Computed values

Within r²SCAN+D3(BJ)-ATM, C9H9ClN2O2 (P-1) (biaxially strained by +1.6% in the (001) plane) is found to have a calculated minimum vertical band gap of 2.757 eV.
Within r2SCAN meta-GGA, Hf6GeAs2 (P3) is found to have a volume of 19.1 A^3/atom.
CuNb7 (I4/mmm) (sheared by +3.6% between the [001] and [100] axes) was studied in DFT (PBEsol), where its D(E) averaged from about 0.2 eV below to about 0.2 eV above EF equals 1.030 states/eV per atom, its E(ε) − E(0) equals 3.455 meV/atom and its shear stress equals 1.694 GPa.
Al3Cu2NiHfSc2 (Amm2) (biaxially strained by +2.4% in the (001) plane) was studied in PET-OMat-S (machine-learned potential), where its E(ε) − E(0) equals 9.661 meV/atom and its average in-plane normal stress (+ tensile, − compressive) equals 3.761 GPa.
Within HSEsol, Al2Ni4ZrSc (P-6m2) (remark: without LO-TO splitting) is found to have a highest phonon wavenumber at q = 0 (without LO–TO splitting) of 361 cm⁻¹.
PtSeS (P2/m) (58% unlike-species pairs, P2/m ordering) was studied in TM (remark: doubtful: it includes the strain energy of another functional's geometry), where its relative energy taking the P2/m atomic ordering with 67% unlike-species pairs as zero equals 1.719 meV/atom.
Within DFT (PBEsol), Zn3Ni2Nb2 (C2/m) (under uniaxial strain of -2% in the [010] direction) is found to have a calculated Eg of 0.00 eV.
Within RPA@r²SCAN, LaInGeN2O2 (P3m1) is found to have a ΔEf of -1.04 eV per atom.
Within r2SCAN meta-GGA, PtRhFe (I4mm) (sheared by +1.2% between the [001] and [100] axes) (remark: not the ground state) is found to have a D(E) averaged from about 0.2 eV below to about 0.2 eV above EF of 0.671 states/eV per atom, a mean Fermi velocity ⟨vF⟩ of 5.047 10⁵ m/s, a spin polarization ratio near the Fermi energy of -34.45 % and a largest single-site spin moment (m_max) of 3.413 μB.
GaAl3BP5 (Cm) (under uniaxial strain of -2% in the [001] direction) was studied in r2SCAN meta-GGA, where its calculated minimum vertical band gap equals 1.321 eV.
Within r2SCAN meta-GGA, NbPbS3 (Pm-3m) is found to have a density ρ of 5.837 g cm⁻³, a mean nearest-neighbour distance of 2.616 Å, a lattice parameter along the a axis of 4.831 Å and a Pb-site bond length averaged over the 12 nearest neighbours of 3.416 Å.
Ga3AlCu4Te8 (P1) was studied in HSE06 hybrid DFT, where its calculated minimum vertical band gap equals 1.071 eV. As measured, CuAl0.25Ga0.75Te2 (alloy, I-42d) has a band gap of 1.34 eV (nanostructure).
InSbSeTe2 (R3m) (at 8 GPa) was studied in PET-OMAD-S+D3(BJ) (machine-learned potential), where its volume equals 24.3 A^3/atom.
Within DFT-LDA, CoGe2 (P4_2/mnm) (remark: doubtful: it includes the strain energy of another functional's geometry) is found to have a ΔEf of -0.13 eV per atom.
γ-MnS (P63mc) (at 1.5 GPa) was studied in DFT (PBEsol) (remark: not the ground state), where its D(E) averaged from about 0.2 eV below to about 0.2 eV above EF equals 0.569 states/eV per atom, its mean Fermi velocity ⟨vF⟩ equals 2.012 10⁵ m/s, its spin polarization ratio near the Fermi energy equals -43.94 %, its largest single-site spin moment (m_max) equals 4.218 μB, its E_MCA (positive: easy axis, negative: easy plane) equals -0.011 meV/atom and its K_MCA (> 0 for an easy axis) equals -0.085 MJ/m³. Experimentally, MnS (wurtzite, P63mc) at ambient pressure has an ordered moment of 5 μB (for Mn).
Within DFT (PBEsol), Zr2ScLiO6 (R3) is found to have a density ρ of 4.634 g cm⁻³, a mean nearest-neighbour distance of 2.048 Å, a lattice parameter along the a axis of 5.352 Å, a lattice constant c of 14.32 Å and a Zr-site bond length averaged over the 6 nearest neighbours of 2.106 Å.
Cu3FeF7 (Cmmm) was studied in r2SCAN meta-GGA (remark: doubtful: the cells may be in different spin or electronic states, so their differences needn't come from the stated change), where its D(E) averaged from about 0.4 eV below to about 0.4 eV above EF equals 0.453 states/eV per atom, its spin polarization ratio near the Fermi energy equals -98.63 % and its largest single-site spin moment (m_max) equals 4.109 μB.
Within DFT (PBEsol), Bi2RuTiO6 (C2/m) (at 12 GPa) is found to have a calculated Eg of 0.00 eV.
CrLiCs2H6 (P-3m1) (alternating spin-up and spin-down (0001) planes) was studied in ωB97X, where its largest single-site spin moment (m_max) equals 2.925 μB.
Within DFT (PBEsol), Cd3MgSeTe3 (Amm2) is found to have a ΔEf of -0.52 eV per atom.
Pt2TiS2Se4 (Cm) (sheared by +4.5% between the [100] and [010] axes) was studied in vdW-DF, where its calculated Eg equals 0.61 eV.
Within HSE06 hybrid DFT, InLaS2 (R-3m) (biaxially strained by +1.5% in the (0001) plane) is found to have a volume of 29.5 A^3/atom.
Within r2SCAN meta-GGA, AlIrO4 (I4_1md) (P = 10 GPa) is found to have a D(E) averaged from about 0.4 eV below to about 0.4 eV above EF of 0.284 states/eV per atom.
Within HSE06 hybrid DFT, Cd4HgSeTe4 (Cm) (P = 4.5 GPa) is found to have a lattice parameter along the a axis of 23.14 Å, a unit-cell edge length b of 4.458 Å, a lattice constant c of 6.269 Å, a density ρ of 6.614 g cm⁻³, a mean nearest-neighbour distance of 2.687 Å and a Cd-site bond length averaged over the 4 nearest neighbours of 2.719 Å.